{"formula": "FeSi-type RuSi", "xc": "hybrid DFT (HSE06)", "remark": "doubtful: the step to a band edge, which was taken from another method's bands, may not hold here", "theoretical band gap [eV]": 0.66, "observed": "band gap = 0.26 eV (electrical transport)"}
{"formula": "Li2GaPTe", "case": "(110) film, around 10 Å in thickness, indices relative to the ordered structure's axes, outermost Li exchanged for Ag", "xc": "revPBE", "theoretical band gap [eV]": 0.00}
{"formula": "Tl3SbS4", "sg": "I-43m", "xc": "AM05", "theoretical band gap [eV]": 1.18}
{"formula": "MgZn2S2Se", "sg": "P3m1", "xc": "HSE06@PBE", "theoretical band gap [eV]": 2.65}
{"formula": "Mg3Zn3Te5Se", "sg": "P31m", "xc": "AM05", "theoretical band gap [eV]": 1.28}
{"formula": "GaAl2PSbAs", "sg": "P1", "xc": "hybrid DFT (HSE06)", "theoretical band gap [eV]": 1.80}
{"formula": "CdZn5S5O", "sg": "P3m1", "xc": "DFT-LDA", "theoretical band gap [eV]": 0.57}
{"formula": "SnSSe", "sg": "P2_1/m", "xc": "hybrid DFT (HSE06)", "theoretical band gap [eV]": 1.46, "observed": "SnSSe (alloy, P-3m1): band gap = 1.59 eV (nanostructure, diffuse reflectance)"}
{"formula": "HfSiC2 (11-20) surface", "sg": "R3m", "case": "slab thickness = 6.6 Å", "xc": "HSE06@PBE", "theoretical band gap [eV]": 1.62}
{"formula": "Li2Te", "case": "(111) film, about 11 Å thick", "xc": "HSE03", "theoretical band gap [eV]": 3.40}
{"formula": "TiTaW2 (010) surface", "sg": "Cmm2", "case": "slab thickness = 4.5 Å", "xc": "DFT (r2SCAN)", "theoretical band gap [eV]": 0.00}
{"formula": "Ca4SbAsSe", "sg": "P3m1", "xc": "GLLB-SC", "theoretical band gap [eV]": 2.45}